We ran rev-vdW-DF2 on the (010) Rb2ZrCl4Br2 surface [C2/m] (slab thickness = 14.5 Å) and found that its calculated bandgap energy is 3.24 eV. Experimentally, bulk Rb2ZrCl4Br2 (alloy, Fm-3m) has an optical gap of 3.78 eV (optical band gap).
We ran r²SCAN on nitrogen substituting for sulfur (site 1 of 3) in Pb5SnS3Se3 [Pmm2] (on 1 of 12 sublattice sites) (remark: doubtful) and found that its ΔE_sub is 3.46 eV.
When Mo substituting for Mn in Y2MnPt3Si4 [P-4m2] (1 in 4) is calculated with r²SCAN, the a-axis length is 4.113 Å, the unit-cell edge length c is 10.14 Å, the mean distance between the dopant and its 4 nearest neighbours is 2.448 Å and the relative change in volume per atom is 3.031 %.
We ran LDA on the neutral gallium vacancy (site 5 of 6) in Ga6P5Sb [P3m1] (simulation box of 48 atoms) (remark: doubtful: the moment doesn't fit the electron count, so bands are partly filled on this k-mesh) and found that its M_tot per cell is 0.555 Bohr magnetons and its maximum atom-resolved spin moment is 0.082 Bohr magnetons.
We ran MS0 on the (001) Cu4ZrS4 surface [I-42m] (slab thickness = 16.0 Å) and found that its calculated bandgap energy is 1.48 eV.
We ran r2SCAN-L on cadmium substituting for palladium (6-fold site) in BaPd5 [P6/mmm] (on 1 of 30 sublattice sites) and found that its density of electronic states g(E) within roughly 0.4 eV on either side of the Fermi level is 0.832 states/eV per atom.
When tin substituting for germanium in V7Ge [Pm-3] (on 1 of 4 sublattice sites) is calculated with AM05 (remark: doubtful: it includes the strain energy of another functional's geometry), the ΔE_sub is 1.22 eV.
We ran r2SCAN+D4 on the (001) surface plane of cesium bromodiiodide (CsI2Br) [Pnma] (slab thickness = 14.5 Å) and found that its EA is 4.00 eV.
When the neutral yttrium vacancy in a sheet of yttrium bromide (YBr3) (simulation box of 32 atoms) is calculated with LDA, the E_vac − E_VBM is 6.95 eV.
When the (010) surface of Mg3Ga2Al [Ibam] (7.1 Å film) is calculated with r2SCAN+SOC, the density of electronic states g(E) within roughly 0.2 eV on either side of the Fermi level is 0.397 states/eV per atom.
When a neutral scandium-on-palladium antisite in Sc4PdAu2Ga [R-3m] (relative to the pure elements, supercell of 32 atoms) is calculated with HSE (remark: doubtful: it includes the strain energy of another functional's geometry), the formation energy is 2.81 eV.
When BaLaPd2Sb2 [P-3m1] is calculated with GGA-PBEsol, the formation energy is -1.04 eV/atom.
When the neutral carbon vacancy in Mg2Sc6CO [Fm-3m] (simulation box of 40 atoms) is calculated with r²SCAN (remark: doubtful: the average over energy may be far from the value at the Fermi level itself, and can even change the other way), the density of electronic states g(E) within roughly 0.4 eV on either side of the Fermi level is 0.799 states/eV per atom.
When P substituting for Se (site 1 of 4) in In3GaSe4 [P-6m2] (1 in 24) is calculated with HSE06+D3(BJ) (remark: doubtful), the M_tot per cell is 1 Bohr magnetons.
When the (001) AuSn3Sb surface [P2_1/c] (slab thickness = 12.0 Å) is calculated with HSE (remark: doubtful: it includes the strain energy of another functional's geometry), the surface energy σ is 0.35 J m-2.
We ran HSE on a neutral Sc interstitial in ScGaAlN3 [Cmc21] (24-atom cell) (remark: doubtful: a hybrid seldom loses a moment, so this one has probably kept a false state from its start) and found that its calculated widest gap in the density of states around EF is 1.307 eV, its calculated energy gap between occupied and unoccupied states is 0.000 eV, its M_tot per cell is 0.000 Bohr magnetons and its maximum atom-resolved spin moment is 0.000 Bohr magnetons.
We ran GGA-PBEsol on the neutral silver vacancy in Au5Ag4Zn4 [P-1] (simulation box of 26 atoms) (remark: doubtful) and found that its density of electronic states g(E) within roughly 0.4 eV on either side of the Fermi level is 0.305 states/eV per atom.
When a neutral Br-on-Cl antisite (2-fold site) in NbCl3Br [C2/m] (30-atom cell) is calculated with r2SCAN+D3(BJ), the average outward breathing displacement of the defect's nearest neighbours is 0.017 Å and the maximum host-atom displacement is 0.041 Å.
When germanium substituting for silicon (site 1 of 5) in VCo2NiSi5 [P3m1] (on 1 of 20 sublattice sites) is calculated with GGA-PBEsol, the ΔE_sub is 0.67 eV.
We ran HSE on Ag2In2GeO6 [C2/m] and found that its calculated widest gap in the density of states around EF is 1.960 eV and its calculated energy gap between occupied and unoccupied states is 1.960 eV.
We ran r2SCAN+D3(BJ) on the (11-20) Pt2AgCu4 surface [R3m] (slab thickness = 6.7 Å) and found that its surface energy σ is 2.24 J m-2.
When the (110) TiMn2Sb surface [Fm-3m] (slab thickness = 8.5 Å) is calculated with GGA-PBEsol (remark: doubtful), the WF is 4.29 eV.
We ran GGA-PBEsol on titanium substituting for zirconium in Zr2Rh2Ag [P4/mbm] (on 1 of 12 sublattice sites) and found that its density of electronic states g(E) within roughly 0.4 eV on either side of the Fermi level is 0.702 states/eV per atom.
When the (110) Ca2W2N5 surface [C2/m] (slab thickness = 14.0 Å) is calculated with HSE, the E_vac − E_VBM is 1.89 eV.
When Mg2ZnS2Se [Cmc21] is calculated with GGA-PBEsol, the transverse sound velocity vt of the polycrystalline aggregate is 2.527 km s⁻¹ and the Debye temperature from elastic wave velocities is 299.5 K.
We ran v2-sregTM on BaSr2In3 [P4/mmm] and found that its density of electronic states g(E) within roughly 0.2 eV on either side of the Fermi level is 0.661 states/eV per atom.
We ran HSE on Se substituting for Sb in Sr2SbBr [R-3m] (1 in 7) and found that its calculated widest gap in the density of states around EF is 1.547 eV and its calculated energy gap between occupied and unoccupied states is 0.000 eV.
We ran GGA-PBEsol on the (001) surface of MgTbNi [Cmcm] (9.9 Å film) and found that its WF is 3.31 eV.
We ran r²SCAN on the (010) surface of SrAgAl2Si [Imm2] (10.9 Å film) and found that its mean nearest-neighbor separation is 2.700 Å, its extent of the slab's atomic coordinates along the surface normal is 9.283 Å and its shortest interatomic distance is 2.497 Å.
We ran GGA-PBEsol on LaRhNiAl2 [P4/nmm] and found that its formation energy is -0.69 eV/atom.
When silver substituting for nickel (next to 4 Co, 4 Fe and 4 Ni) in MnFeCo2Ni4 [P4mm] (on 1 of 16 sublattice sites) is calculated with r2SCAN+rVV10, the density of electronic states g(E) within roughly 0.4 eV on either side of the Fermi level is 0.702 states/eV per atom, the spin polarization around the Fermi energy is -53.91 %, the M_tot per cell is 49.95 Bohr magnetons and the maximum atom-resolved spin moment is 3.572 Bohr magnetons.
We ran r2SCAN+SOC on Ta3Cr5N4 [P4mm] (remark: doubtful) and found that its density of electronic states g(E) within roughly 0.4 eV on either side of the Fermi level is 0.415 states/eV per atom, its maximum atom-resolved spin moment is 3.148 Bohr magnetons and its maximum magnitude of the site-projected orbital moment is 0.026 Bohr magnetons.